{"formula": "Ca4H6BrCl", "sg": "C2/m", "case": "+0.75% (010) biaxial strain", "xc": "r²SCAN+D3(BJ)", "cell volume per atom [Å^3/atom]": 14.3}
{"formula": "rutile stannic oxide", "case": "-3% (110) biaxial strain", "xc": "DFT-PBEsol", "theoretical E_g [eV]": 1.47, "experiment": "unstrained SnO2 (P42/mnm): band gap 3.6 eV (300 K, optical)"}
{"formula": "HfBC", "sg": "P63/mmc", "xc": "DFT (r2SCAN)", "near-Fermi-level density of states (DOS, window half-width ≈ 0.2 eV) [states/eV per atom]": 0.365, "intraband plasma frequency ω_p (isotropic average) [eV]": 7.495, "ħω_p,ab [eV]": 7.311, "Drude plasma frequency for light polarized along c [eV]": 7.851, "directionally averaged resistivity–mean free path product [10⁻¹⁶ Ω m²]": 6.844, "ρ_0λ within the basal plane [10⁻¹⁶ Ω m²]": 7.125}
{"formula": "RbCa2Cl5", "sg": "Immm", "case": "+1.2% [010]/[100] shear strain", "xc": "hybrid DFT (HSE06)", "theoretical E_g [eV]": 6.15}
{"formula": "In5Al3Sb8", "sg": "R3m", "xc": "DFT (r2SCAN)", "directionally averaged hole effective mass (harmonic mean) [m0]": 0.107}
{"formula": "Tl2PdCl3Br", "sg": "Amm2", "case": "ε_[001] = -0.8%, uniaxial", "xc": "DSH+SOC", "theoretical E_g [eV]": 3.27}
{"formula": "Cd3HgSb4As4", "sg": "R3m", "case": "(0001) biaxial strain, ε_∥ = +4.5%, ε_⊥ = 0", "xc": "DFT (r2SCAN)", "remark": "without LO-TO splitting", "highest-frequency Γ mode without LO–TO splitting [cm⁻¹]": 168}
{"formula": "SnFBr", "sg": "P21/m", "xc": "r²SCAN+rVV10", "cell volume per atom [Å^3/atom]": 25.3}